DFT results

* β-B3Si, Tl_Si center (site 1 of 2), 1 out of 16: BLYP computed widest gap in the density of states around EF 0.641 eV, computed E_LUMO − E_HOMO 0.018 eV [measured: undoped B3Si (Imma): band gap 2.0 eV (diffuse reflectance)]
* AgC2N2H4S (P-1): AM05 computed widest gap in the density of states around EF 3.067 eV, computed E_LUMO − E_HOMO 3.067 eV
* CdI2, isolated sheet: HSE06 computed widest gap in the density of states around EF 3.500 eV, computed E_LUMO − E_HOMO 3.500 eV
* MgTe7Zn6 (R3m), neutral Te_Zn center (site 6 of 6), supercell size: 42 atoms: ωB97X computed widest gap in the density of states around EF 5.463 eV, computed E_LUMO − E_HOMO 5.463 eV
* BeHg3Se2Te2 (Pmm2): HSE06 computed widest gap in the density of states around EF 0.245 eV, computed E_LUMO − E_HOMO 0.245 eV
* O5Ta2 (Cmmm), F_O center (site 2 of 3), with 10% fluorine: PBEsol computed widest gap in the density of states around EF 1.679 eV, computed E_LUMO − E_HOMO 0.000 eV [measured: undoped O5Ta2 (phase not stated): band gap 4.0 eV]
* HfO2 (P42/nmc), V substituting for Hf, 6.25% V: HSE06 computed widest gap in the density of states around EF 2.981 eV, computed E_LUMO − E_HOMO 2.981 eV, total spin moment ms of the cell 1 Bohr magnetons, largest single-site spin moment (m_max) 0.819 Bohr magnetons [measured: undoped HfO2 (phase not stated): band gap 5.6 eV]
* AlAs2Ga4Sb3 (Cm): HSE06 computed widest gap in the density of states around EF 0.794 eV, computed E_LUMO − E_HOMO 0.794 eV
* MgCd5Te6 (P2), neutral Mg interstitial, 24-atom cell: DSH computed widest gap in the density of states around EF 1.421 eV, largest single-site spin moment (m_max) 0.000 Bohr magnetons
* Mg2ZnSn5O8 (Pmm2), In substituting for Mg (site 2 of 2), 1 in 4: rVV10 (remark: doubtful: the moment doesn't fit the electron count, so bands are partly filled on this k-mesh) computed widest gap in the density of states around EF 0.922 eV, computed E_LUMO − E_HOMO 0.000 eV
* AlN7Sc5Y (Cm): HSE06 computed widest gap in the density of states around EF 1.179 eV, computed E_LUMO − E_HOMO 1.179 eV
* AlK3O3 (C2/m), Cd_Al center, 1 out of 4: r²SCAN+rVV10 computed widest gap in the density of states around EF 2.693 eV, computed E_LUMO − E_HOMO 0.339 eV
* HgS (Pmn2_1): ωB97X computed widest gap in the density of states around EF 5.600 eV, computed E_LUMO − E_HOMO 5.600 eV [measured: HgS (α (cinnabar, hexagonal), P3121): band gap 2.0 eV]
* OSiSr3 (Pnma), As_Si center, 1 out of 8: HSE06 computed widest gap in the density of states around EF 0.546 eV, largest single-site spin moment (m_max) 0.021 Bohr magnetons [measured: OSiSr3 (Pnma): optical gap 0.84 eV (from a Tauc plot for a direct gap, at room temperature, by diffuse reflectance, on a pressed powder)]
* Al3Ga4InN8 (P3m1): HSE06 computed widest gap in the density of states around EF 2.286 eV, computed E_LUMO − E_HOMO 2.286 eV
* wurtzite CdS, Re_Cd center, 1 out of 18: HSE06 computed widest gap in the density of states around EF 1.402 eV, computed E_LUMO − E_HOMO 0.000 eV [measured: undoped CdS (P63mc): band gap 2.4 eV (bulk)]
* Hf4ZrS5Se5 (P3m1), Te substituting for S (site 2 of 5), 1 in 15: HSE06+D3(BJ) computed widest gap in the density of states around EF 1.031 eV, computed E_LUMO − E_HOMO 1.031 eV
* GeS2 (Fdd2), In substituting for Ge (site 1 of 2), 1 in 12: DD-r²SCANH computed widest gap in the density of states around EF 3.422 eV, computed E_LUMO − E_HOMO 0.433 eV, total spin moment ms of the cell 1 Bohr magnetons, largest single-site spin moment (m_max) 0.140 Bohr magnetons [measured: undoped GeS2 (phase not stated): band gap 3.4 eV]
* In2S3 (R-3c): DD-RSH-CAM computed widest gap in the density of states around EF 1.538 eV, computed E_LUMO − E_HOMO 1.538 eV [measured: In2S3 (I41/amd): band gap 2.1 eV]
* BiCa2OSbSr2 (I4mm), As_Bi center, 1 out of 5: RS-DDH computed widest gap in the density of states around EF 1.475 eV, computed E_LUMO − E_HOMO 1.475 eV
* As5Ga4In4P3 (Pm): LC-ωPBE computed widest gap in the density of states around EF 5.482 eV, computed E_LUMO − E_HOMO 5.482 eV
* CuO7P2Zn (C2), neutral Cu_P center, supercell size: 33 atoms: r2SCAN computed widest gap in the density of states around EF 3.085 eV, computed E_LUMO − E_HOMO 0.196 eV
* 3R-GaSe, Si_Se center (site 2 of 2), 1 out of 14: DSH (remark: doubtful) computed widest gap in the density of states around EF 0.895 eV [measured: undoped GaSe (R3m): band gap 2.0 eV]
* ordered ZnS0.25Te0.75 (Amm2), neutral Te_Zn center (next to 1 S and 3 Te), supercell size: 32 atoms: MS1 computed widest gap in the density of states around EF 0.756 eV, computed E_LUMO − E_HOMO 0.756 eV
* Cl2H2MnO (Pnma), P_O center, with 25% phosphorus: DSH (remark: doubtful: the moment doesn't fit the electron count, so bands are partly filled on this k-mesh) computed widest gap in the density of states around EF 1.276 eV, computed E_LUMO − E_HOMO 0.000 eV, total spin moment ms of the cell 19.67 Bohr magnetons, largest single-site spin moment (m_max) 4.681 Bohr magnetons
* AgRb5Sb2 (R-3m): HSE06 computed widest gap in the density of states around EF 1.246 eV, computed E_LUMO − E_HOMO 1.246 eV
* scheelite-type LuVO4 (I41/a), Ta substituting for V, 1 in 4: PBEsol computed widest gap in the density of states around EF 2.637 eV, computed E_LUMO − E_HOMO 2.637 eV [measured: undoped LuVO4 (I41/amd): band gap 3.8 eV (single crystal)]
* chalcopyrite CdGeP2 (I-42d), Se substituting for Ge, 1 in 8: HSE06 computed widest gap in the density of states around EF 0.895 eV, computed E_LUMO − E_HOMO 0.895 eV [measured: undoped CdGeP2 (I-42d): band gap 1.8 eV]
* Mg4S7SeZn4 (Pm): DSH computed widest gap in the density of states around EF 4.047 eV, computed E_LUMO − E_HOMO 4.047 eV
* Cd4SSeTe2 (I-42m): TPSS computed widest gap in the density of states around EF 0.685 eV, computed E_LUMO − E_HOMO 0.685 eV
* CrO5P (Cc), neutral V_O center (site 2 of 5), supercell size: 28 atoms: GW (G0W0@r²SCAN) (remark: doubtful) computed widest gap in the density of states around EF 1.671 eV
* AlAsB2P2 (Cmc2_1), neutral V_P center (next to 2 B), supercell size: 72 atoms: HSE06 computed widest gap in the density of states around EF 0.657 eV, computed E_LUMO − E_HOMO 0.657 eV, total spin moment ms of the cell 1 Bohr magnetons, largest single-site spin moment (m_max) 0.310 Bohr magnetons